## NdSBr (P2₁/c)
r²SCAN results
total magnetic moment per atom: 1.00 Bohr magnetons per atom

## BaPdZnAl (R3m), (112̄0) surface, d_slab = 8.7 Å
LDA results
remark: doubtful
electronic DOS in a window of about ±0.2 eV centered on the Fermi energy: 0.740 states/eV per atom

## La₄InGa₃ (R3̄m), (112̄0) surface, d_slab = 5.3 Å
GGA-PBEsol results
remark: doubtful: the cells may differ in a second way, such as a distortion that only some of them made, so their differences needn't come from the stated change
electron work function: 2.90 eV

## tantalum metal (P6₃/mmc), (0001) surface, d_slab = 13.7 Å
r²SCAN+D3(BJ)+SOC results
specific surface energy: 4.13 J/m²
observed: Ta (bcc, Im-3m): mean surface energy = 2.8 J/m²

## SrAg₂GaSi (I4mm)
GGA-PBEsol results
second-order elastic constant C33: 119.7 GPa
second-order elastic constant C44: 37.36 GPa
ν (Hill average): 0.302
longitudinal sound velocity v_l (polycrystalline): 4.270 km s⁻¹
v_t (polycrystal): 2.276 km s⁻¹
elastic Debye temperature θ_D: 277.3 K

## SrPd2Au4 (I4/mmm), neutral Sr vacancy, 28-atom cell, from the pure elements
HSE06 results
remark: doubtful: it includes the strain energy of another functional's geometry
ΔE_f: 3.73 eV

## MnAlSi (P4/nmm), (001) surface, d_slab = 22.8 Å
r²SCAN results
calculated VBM–CBM gap: 0.00 eV

## Ag4Hg2Ge2TeS3Se4 (P1)
GGA-PBEsol results
mass density: 6.290 g/cc
average nearest-neighbor distance: 2.412 angstrom
length of lattice vector a: 7.176 angstrom
b-axis length: 7.191 angstrom
cell length c: 8.225 angstrom
mean S–neighbor distance (4 nearest neighbors): 2.466 angstrom

## Si₈SeS₃ (Cm)
BEEF-vdW results
volume: 23.1 Å3/atom

## K₇TaAs₄ (Pmn2₁)
HSE06 results
calculated widest band gap in the vicinity of the Fermi level: 1.861 eV
calculated ε(lowest unoccupied) − ε(highest occupied): 1.861 eV
observed: band gap = 1.8 eV

## Hf₃Zn₃N (Fd3̄m), Ta substituting for Hf, site fraction 1/12
r²SCAN results
length of lattice vector a: 11.92 angstrom
mean dopant–neighbour distance over the 2 closest atoms: 2.179 angstrom
lattice volume change on a per-atom basis: -0.647 %

## Sc₆MnAs₂, (101̄0)-cut slab, ~12 Å thick, indexed on the ordered crystal's axes, outermost Sc replaced by Ti
HSE03 results
electronic DOS in a window of about ±0.2 eV centered on the Fermi energy: 0.382 states/eV per atom
spin polarization near the Fermi level: 7.82 %
largest local magnetic moment (spin contribution): 3.309 Bohr magnetons

## wurtzite-stannite copper zinc tin sulfide, O substituting for S (site 3 of 3), site fraction 1/16
GGA-PBEsol results
remark: doubtful: this method may have relaxed the cell to another structure than the given one
calculated widest band gap in the vicinity of the Fermi level: 0.499 eV
calculated ε(lowest unoccupied) − ε(highest occupied): 0.036 eV

## BaCaZn (P4/mmm), (110) surface, d_slab = 5.5 Å
LDA results
remark: doubtful
electronic DOS in a window of about ±0.2 eV centered on the Fermi energy: 0.894 states/eV per atom

## Nb2Ru2CN (Imma)
GGA-PBEsol results
remark: doubtful
mixing energy relative to NbRuN and NbRuC in the P4/nmm structure: 0.051 meV atom⁻¹

## A15 V₃Al, Re substituting for Al, site fraction 1/8
r²SCAN results
substitution energy: -0.82 eV